Simulation summary

F4 Mn1 O1 V1 in No. 9; PBE; density: 3.57 g/cm3; energy relative to competing phases: 23 meV/atom; E_coh: 4.97 eV per atom
trirutile Li2TiF6; r²SCAN+U; volume per atom: 10.6 Å^3/atom [experiment: volume 10.64 Å³/atom (diffraction)]
rock-salt KF, gap: G0W0; the Bethe-Salpeter equation (on r²SCAN's bands, from G0W0's gap); calculated excitation energy of the lowest bright exciton (using the G0W0 quasiparticle gap): 8.85 eV
H5 P3 Si2 in No. 146; r2SCAN; magnetic moment: 0.00 μB per atom
CsFeZnAs2 in P4/nmm; r2SCAN; volume per atom: 25.1 Å^3/atom
AgCl in P63/mmc; PBE; magnetic moment: 0.00 μB per atom
Bi1 Zr2 in No. 139; HSE06; calculated energy band gap: 0.00 eV
thoreaulite (SnTa2O6); r2SCAN; density: 8.20 g/cm3; energy relative to competing phases: -28 meV/atom; E_coh: 6.77 eV per atom
Ba2 Fe2 O3 S2 in No. 167; r2SCAN; magnetic moment: 0.00 μB per atom
I in Pnma; r²SCAN+rVV10; ΔHf: 0.00 eV per atom
In1 K1 Lu2 Te4 in No. 12; HSEsol; volume per atom: 32.7 Å^3/atom
YPd2B2 in C2/c; r2SCAN; shear modulus G: 56 GPa; Young's modulus E: 151 GPa
H6 Li2 Mg1 V1 in No. 146; r2SCAN; density: 1.78 g/cm3; energy relative to competing phases: 26 meV/atom; E_coh: 2.68 eV per atom
TlS in P21/c; r²SCAN+rVV10; density: 6.96 g/cm3; energy relative to competing phases: 51 meV/atom; E_coh: 2.99 eV per atom [experiment: TlS (tetragonal, I4/mcm): density 7.62 g/cm³]
KNO3 in P4bm; PBE; ΔHf: -0.98 eV per atom [experiment: KNO3 (Pnma): formation enthalpy -494.63 kJ/mol (298.15 K)]
Ba3 Bi2 Li1 in No. 139; r2SCAN; ΔHf: -1.00 eV per atom